Simulation summary

## UMn₄Al₈ (space group #139)
r2SCAN meta-GGA results
volume: 16 Å³ per atom
experimental value: volume 15.17 Å³/atom (diffraction)

## Rb2Sn2S3 (space group I213)
r2SCAN+rVV10 results
volume: 35 Å³ per atom

## Li₄MgNiSn₂ (space group #115)
r2SCAN meta-GGA results
volume: 17 Å³ per atom

## Sr₆Bi₂AsN (space group #225)
r2SCAN+rVV10 results
volume: 33 Å³ per atom

## ordered Cs₀.₅Li₀.₅FeO₂ (space group #28)
r2SCAN meta-GGA results
volume: 16 Å³ per atom

## NiCoF₆ (space group #2)
r2SCAN+U results
volume: 11 Å³ per atom

## potassium hypochromate (space group #121)
GGA-PBE results
volume: 19 Å³ per atom

## CuFeO(AsO₄) (space group #15)
r2SCAN meta-GGA results
volume: 11 Å³ per atom

## CsNbTe₃ (space group #186)
r2SCAN meta-GGA results
volume: 38 Å³ per atom

## PdPt₃S₄ (space group #84)
HSEsol results
volume: 17 Å³ per atom

## Sr₂Ni₂O₅ (space group #46)
r2SCAN meta-GGA results
volume: 13 Å³ per atom

## LiAgAl₂S₄ (space group #7)
r2SCAN meta-GGA results
volume: 21 Å³ per atom

## RbPt₄P (space group #156)
r2SCAN meta-GGA results
volume: 27 Å³ per atom

## ThPaPt₂P₂ (space group #187)
r2SCAN meta-GGA results
volume: 20 Å³ per atom

## CsCrBr₂Cl (space group #127)
r2SCAN+U+rVV10 results
volume: 29 Å³ per atom

## Mo₃O₆(PO₄)₂ (space group #5)
r2SCAN+U results
volume: 14 Å³ per atom

## Tl2InBr3 (space group Cmcm)
r2SCAN+rVV10 results
volume: 32 Å³ per atom

## ordered Rb₀.₇₅K₁.₂₅Be₂O₃ (space group #1)
r2SCAN+rVV10 results
volume: 14 Å³ per atom

## AlVO₃ (space group #161)
r2SCAN+rVV10 results
volume: 9 Å³ per atom

## Fe₂OF₄·2H₂O (space group #64)
r2SCAN+U results
volume: 10 Å³ per atom

## Li₃Si (space group #166)
GGA-PBE results
volume: 14 Å³ per atom

## YbNi₂H₇ (space group #191)
r2SCAN meta-GGA results
volume: 7 Å³ per atom

## Mn₂Os (space group #62)
r2SCAN meta-GGA results
volume: 14 Å³ per atom

## Fe2AuF3 (space group I-4m2)
r2SCAN+U results
volume: 19 Å³ per atom